Calculated properties

Sn3GeO4 in P21, -2% biaxial strain in the (010) plane by r²SCAN => calculated band gap Eg 1.62 eV
tetragonal lead tin oxide (PbSnO₃) in P4mm, keeping the PbTiO₃ lattice by PBE0 => calculated band gap Eg 4.52 eV [expt.: unstrained PbSnO3 (Fd-3m): band gap = 2.8 eV (powder, UV-vis diffuse reflectance)]
tetragonal strontium palladium germanide (SrPd₂Ge₂) in I4/mmm by MS2 => calculated band gap Eg 0.00 eV [expt.: band gap = 0 eV (a metal, no gap)]
ilmenite NiTiO₃ by r²SCAN => calculated band gap Eg 2.12 eV
tetragonal barium zirconium tin oxide (Ba₂ZrSnO₆) in P4/mmm by vdW-DF2 => calculated band gap Eg 2.11 eV [expt.: BaZr0.5Sn0.5O3 (alloy, Pm-3m): band gap = 4.2 eV (UV-vis diffuse reflectance at room temperature)]
tetragonal barium hafnium oxide (Ba₂HfO₄) in I4/mmm, uniaxial strain ε = -2% along [001] by HSE06@PBE => calculated band gap Eg 5.01 eV
rhombohedral manganese tin oxide (MnSnO₃) in R3c by r²SCAN => calculated band gap Eg 0.17 eV
trigonal scandium indium nitride (Sc₅InN₆) in P3̄m1 by HSE => calculated band gap Eg 1.33 eV